Formula & Space group & Case & measured & Functional & Cell volume per atom [Å³ per atom] \\
\hline
HfMg₁₆O₃₂Si₇ & P4̄3m & - & - & r²SCAN0 & 9.4 \\
Ca2Th3Hf5N10 & C2/m & no spin & - & r2SCAN & 13.7 \\
CuMn₂NiS₄ & I4̄2m & - & - & r2SCAN & 18.9 \\
trizinc diborate & R3̄c & - & Zn3(BO3)2 (Cc): volume 11.16 Å³/atom (diffraction) & HSE06 & 11.6 \\
Zr3Au2N2 & P63/mmc & - & - & r2SCAN & 15.6 \\
MgZr3N4 & Pm-3m & - & - & r2SCAN & 11.7 \\
As₂Ga₃LiTe₂ & F4̄3m & - & - & r²SCAN+rVV10 & 25.5 \\
Al₃In₄MgN₁₂SbSnZn₂ & P1 & - & - & r²SCAN+rVV10 & 13.1 \\
Cs₅HI₄ & P4/m & - & - & r²SCAN+rVV10 & 43.9 \\
MgCd3S4 & Pm-3m & - & - & r²SCAN+rVV10 & 19.5 \\
GeP₄Si₂ & I4/m & - & - & r2SCAN & 27.9 \\
InNiO₃ & R3 & - & - & r2SCAN & 10.5 \\
Au₂NiO₂ & R3̄m & - & - & r2SCAN & 12.8 \\
Al₉Co₂Cs & P6/mmm & - & - & r2SCAN & 18.1 \\
SbSeTe & P1̄ & - & - & r²SCAN+D4 & 30.9 \\
Al₄Cd₃Se₁₅Zn₇ & Cm & - & - & r2SCAN & 24.2 \\
AlPaPt₅ & P4/mmm & - & - & r2SCAN & 17.2 \\
Be₄N₄Pa & I4/m & - & - & r2SCAN & 8.5 \\
indium(III) nitride & P6₃mc & - & - & r2SCAN & 15.6 \\
ordered In₀.₅Al₀.₅F₂ & C2/c & - & - & r2SCAN & 13.4 \\
cubic titanium(IV) pyrophosphate & Pa3̄ & - & - & r²SCAN+U & 13.5 \\
CsPd₃Rh₃Te₁₂ & P3̄1m & - & - & r²SCAN+rVV10 & 26.7 \\
CdZn2Ga4Ge3N10 & P21 & - & - & HSE06 & 11.7 \\
Ca₂₃O₄₈PbPoW₇ & P1 & - & - & r²SCANh & 13.0 \\
In2Al2TeS5 & P31 & - & - & HSE06 & 25.7 \\
HfLi₂MgN₄Zr & R3m & - & - & r2SCAN & 10.6 \\
sodium cyanate & R3m & - & volume 13.93 Å³/atom (diffraction) & r2SCAN & 13.9 \\
CeHfO₁₆Th₆ & F4̄3m & - & - & r2SCAN & 14.3 \\
ordered Cs₀.₅Rb₀.₅Ni₉In₈Sb₂ & R3m & - & - & r²SCAN+rVV10 & 19.9 \\
AcH₃Pd & Pm3̄m & - & - & r2SCAN & 12.3 \\
AuEr₂ & Pnma & - & - & r2SCAN & 25.1 \\
CPTa₂ & P6₃/mmc & - & - & r2SCAN & 13.5 \\